Calculated properties

With SevenNet-l3i5 (machine-learned potential), we obtain for TlSrWNbO₆ (F-43m, cubic) a volume per atom of 13.9 Å³/atom.
Calculations on zinc-blende SnC with PET-OMat-S (machine-learned potential) yield a volume per atom of 16.4 Å³/atom.
Calculations on TaSiC₂ (P3m1, trigonal) (biaxial ε∥ = +0.5%, (0001) plane) with DFT-PBE yield a volume per atom of 12.5 Å³/atom.
Calculations on InAlN2 (I-42d) with PET-OMAD-S (machine-learned potential) yield a volume per atom of 12.7 Å³/atom.
With PET-OMat-S (machine-learned potential), we obtain for K₃Mo₂O₇Cl (P6₃/mmc, hexagonal) a volume per atom of 19.4 Å³/atom.
With DFT (r2SCAN), we obtain for zinc-blende InAs (F-43m, cubic) a volume per atom of 28.5 Å³/atom. In the lab, InAs (F-43m) shows a volume of 27.79 Å³/atom (diffraction).
Calculations on ordered Mg₀.₅Zn₀.₅O (R-3m, rhombohedral) (biaxial ε∥ = +1.5%, (0001) plane) with DFT-PBEsol yield a volume per atom of 9.9 Å³/atom.
Calculations on zinc-blende CuBr with DFT-PBE yield a volume per atom of 23.5 Å³/atom. Measurements on it find a volume of 23.03 Å³/atom (diffraction).
Calculations on CrNbS4 (Cmmm) (-1% uniaxial strain along [001]) with DFT-PBEsol yield a volume per atom of 18.2 Å³/atom.
Calculations on B1-MoN with SevenNet-l3i5 (machine-learned potential) yield a volume per atom of 10.3 Å³/atom. Experimentally, MoN (P63mc) has a volume of 10.01 Å³/atom (diffraction).
With DFT-PBEsol, we obtain for ScNbS₄ (I-4, tetragonal) a volume per atom of 26.6 Å³/atom.
Calculations on PtAl2 (I4/mmm) (-1% biaxial strain in the (001) plane) with EAM (force field) yield a volume per atom of 15.6 Å³/atom. As measured, unstrained PtAl2 (Fm-3m) has a volume of 17.20 Å³/atom (diffraction).
Calculations on MoReSe₄ (P-6m2, hexagonal) with PBE+D3(BJ) yield a volume per atom of 19.5 Å³/atom.
With PET-MAD-S 1.6 (machine-learned potential), we obtain for SnSi₅C₆ (Pm, monoclinic) (biaxial ε∥ = -1.5%, (001) plane) a volume per atom of 11.0 Å³/atom.
With MACE-MPA-0 (machine-learned potential), we obtain for YFe₃ (R-3m, rhombohedral) (biaxial ε∥ = +0.8%, (0001) plane) a volume per atom of 15.7 Å³/atom.
Calculations on Mg₂AsBr (R3m, rhombohedral) (under an applied pressure of 6 GPa) with PET-OMat-S (machine-learned potential) yield a volume per atom of 24.7 Å³/atom.
Calculations on GeSi₅ (Pmma, orthorhombic) (under an applied pressure of 1.5 GPa) with SevenNet-0 (machine-learned potential) yield a volume per atom of 20.5 Å³/atom.
Calculations on Ba₃Ca₃InBiO₂ (P-4m2, tetragonal) with revPBE+D3(BJ) yield a volume per atom of 28.1 Å³/atom.
With SevenNet-l3i5 (machine-learned potential), we obtain for Au4GaPb (R3) (at 12 GPa) a volume per atom of 18.5 Å³/atom.
With PBEsol+D3(BJ), we obtain for rh-In₂O₃ (biaxial ε∥ = +2%, (0001) plane) a volume per atom of 13.0 Å³/atom. Measurements on unstrained In2O3 (R-3c) find a volume of 12.61 Å³/atom (diffraction).
Calculations on Sn₃S₂Se (P-3m1, trigonal) (+0.5% [11-20] uniaxial strain) with PET-MAD-S 1.6 (machine-learned potential) yield a volume per atom of 25.6 Å³/atom.
With DFT-PBEsol, we obtain for RbO (P-62m, hexagonal) a volume per atom of 20.6 Å³/atom.
With DFT (r2SCAN), we obtain for ScAl2BN4 (Cm) (at 6 GPa) a volume per atom of 8.9 Å³/atom.
Calculations on Mn2SbPb (P-6m2) with PET-OMat-S (machine-learned potential) yield a volume per atom of 21.6 Å³/atom.